First-principles data

layered alpha-LiAlO2, (11-20) surface plane, 14.0 Å thick film by PBEsol → calculated E_g 3.63 eV
rocksalt LiCl by r²SCAN → Voigt–Reuss–Hill shear modulus 25.04 GPa, modulus of elasticity (Hill average) 61.09 GPa, elastic stiffness coefficient c11 66.17 GPa, elastic stiffness coefficient c12 21.42 GPa, elastic stiffness coefficient c44 27.00 GPa, Poisson's ratio (Hill) 0.220 [lab value: shear modulus = 19.3 GPa, Young's modulus = 47.97 GPa (NaCl structure, polycrystal, 298 K, Voigt-Reuss-Hill average of single-crystal constants, from single-crystal elastic constants), C11 = 49.4 GPa (single crystal, 300 K), C12 = 22.8 GPa (single crystal, 300 K), C44 = 24.6 GPa (single crystal, 300 K), Poisson's ratio = 0.217 (rock salt, 300 K, Hill average of single-crystal constants, ultrasonic pulse)]
rhombohedral GeSb2Se4 (R-3m, rhombohedral), (11-20) surface plane, 3.8 Å thick film by PBEsol → CBM depth below vacuum 4.05 eV
trigonal AgCu intermetallic (P3m1, trigonal) by EAM (force field) → Voigt–Reuss–Hill shear modulus 46.18 GPa, modulus of elasticity (Hill average) 124.8 GPa, elastic stiffness coefficient c11 224.1 GPa, elastic stiffness coefficient c12 124.7 GPa, elastic stiffness coefficient c13 89.71 GPa, elastic stiffness coefficient c33 204.7 GPa
tetragonal In2SbAs (P-4m2, tetragonal) by PET-OMat-S (machine-learned potential) → maximum phonon frequency at Γ (simulation cell) 185.3 1/cm, formation energy referenced to the F-43m phases of InAs and InSb 16.17 meV/atom
monoclinic GaSc3SeTe5 (Pm, monoclinic) by PBE → density 5.016 g cm⁻³, mean distance to the closest neighbouring atom 2.755 Å, a 7.178 Å, b lattice parameter 4.042 Å, lattice parameter c 10.75 Å, lattice angle β of the conventional cell 102.0 deg
NiTi2 (Fm-3m) by AM05 → DOS within ~0.2 eV of E_F 1.873 states/eV per atom, mean carrier speed at the Fermi energy 2.095 10⁵ m/s
theta-Al2Cu (I4/mcm), (101) surface, 9.4 Å film by PET-OMat-S (machine-learned potential) → specific surface energy 1.06 J m⁻²
cadmium telluride (CdTe), (110) surface plane, 9.3 Å thick film by RPBE → CBM depth below vacuum 3.76 eV [lab value: CdTe (zinc blende, F-43m): electron affinity = 4.3 eV]
α-CsSnI3 (Pm-3m) by r²SCAN → volume per atom 48.2 Å³ per atom [lab value: CsSnI3 (Pnma): volume = 43.59 Å³/atom (300 K, diffraction)]
monoclinic Ru2PtNi intermetallic (Cm, monoclinic) by MACE-MPA-0 (machine-learned potential) → Voigt–Reuss–Hill shear modulus 128.3 GPa, modulus of elasticity (Hill average) 330.7 GPa, Poisson's ratio (Hill) 0.288, longitudinal acoustic velocity (polycrystalline average) 5.597 km/s, transverse sound velocity v_t of the polycrystalline aggregate 3.053 km/s, θ_D^el 423.2 K
gallium antimonide (GaSb), (110) surface plane, 8.6 Å thick film by LDA → CBM depth below vacuum 4.14 eV [lab value: electron affinity = 4.06 eV (single crystal, (110) face, photoelectric threshold minus gap)]